AlBN2 in No. 115, -1% (110) biaxial strain
functional: DFT-PBEsol
length of lattice vector a: 2.795 Å
unit-cell parameter c: 4.085 Å
ρ_calc: 3.426 g/cm^3
mean nearest-neighbour distance: 1.687 Å
shortest bond length from B to its first coordination sphere: 1.638 Å
distance from B to its farthest first-shell neighbor: 1.638 Å

GaAl5P3Sb3 in Cm
functional: PET-OMat-S (machine-learned potential)
remark: without LO-TO splitting
highest-frequency Γ mode without LO–TO splitting: 406 cm^-1

Al2In2BN5 in No. 160
functional: SCAN
calculated direct band gap: 0.607 eV

ordered Hg0.25Cd0.75S0.5Se0.5 in No. 25
functional: HSE06@PBE
calculated direct band gap: 1.124 eV

GeBi2Te4 in No. 119
functional: DFT-r2SCAN
average volume per atom: 34 A^3/atom
experiment: GeBi2Te4 (R-3m): volume 29.61 Å³/atom (diffraction)

TiSnSrBaO6 in No. 216, at 5 GPa
functional: optB88-vdW
average volume per atom: 13 A^3/atom

TiSiO4 in No. 187, +3% strain applied along the [1-100] axis
functional: DFT (LDA)
strain energy per atom: 4.489 meV/atom
tension-positive uniaxial stress: 2.454 GPa

GaAlAsSb in R3m, +0.5% uniaxial strain along [0001]
functional: PET-OMAD-S (machine-learned potential)
average volume per atom: 26 A^3/atom